First-principles data

According to HSEsol, a sheet of ZrS2 has a computed band gap of 1.85 eV.
According to HSE06, ScLiSeS (space group P-6m2) (1 + 1 superlattice) has a computed band gap of 1.76 eV.
According to HSE06@PBE, a two-dimensional structure of PbCl2 (two layers, parallel, Cl over a deeper Cl) has a computed band gap of 3.86 eV.
According to HSE03, Mg3O2S (space group P-3m1) has a computed band gap of 1.37 eV.
According to PBE, InTlMg2H6 (space group P4/mmm) (2 + 2 superlattice) has a computed band gap of 0.23 eV.
At the GW (G₀W₀@PBE) level, CuPt-ordered AlGaAs2 shows a computed band gap of 1.41 eV.
According to LDA, a sheet of In2SeS (two layers, turned 180°, Se over a hollow) has a computed band gap of 0.98 eV.
At the LDA (VWN) level, a two-dimensional structure of ZrTe2 shows a computed band gap of 0.00 eV.
According to HSE06@PBE, InAlAsP (space group Pmm2) has a computed band gap of 1.79 eV.
According to PBE0, MoWSe4 (space group P-6m2) has a computed band gap of 2.13 eV. When Mo0.5W0.5Se2 (monolayer, P63/mmc) is measured, the optical gap is 1.63 eV (monolayer, 12 K, photoluminescence).
According to PBE, CdB (space group P63/mmc) has a computed band gap of 0.00 eV.
At the GLLB-SC level, a two-dimensional structure of CdBr2 (two layers, parallel, Br over a deeper Br) shows a computed band gap of 5.13 eV.
At the PBE+D3 level, α-ThSi2-type LaSi2 (space group I41/amd) shows a computed band gap of 0.00 eV. As measured, it has a band gap of 0 eV (tetragonal, a metal, no gap).
At the PBEsol level, PtNiCo2Si4 (space group Pmm2) (2 + 2 superlattice) shows a computed band gap of 0.00 eV.
According to PBEsol, AlZnFe2Co4 (space group P4/mmm) (2 + 2 superlattice) has a computed band gap of 0.00 eV.
At the HSEsol level, GeSnO4 (space group P2_1/m) shows a computed band gap of 3.04 eV.